LDA predicts that In2GaAlSb4 in No. 160 (remark: doubtful: it includes the strain energy of another functional's geometry) has a formation energy of -0.1 eV per atom.

vdW-DF gives Zn2PdAl in No. 216 a formation energy of -0.4 eV per atom.

SevenNet-l3i5 (machine-learned potential) predicts that L10 titanium aluminide has a formation energy of -0.4 eV per atom. Experimentally, it has a formation enthalpy of -72.7 kJ/mol.

PET-OMAD-S (machine-learned potential) gives InSc5N6 in Cm a formation energy of -1.6 eV per atom.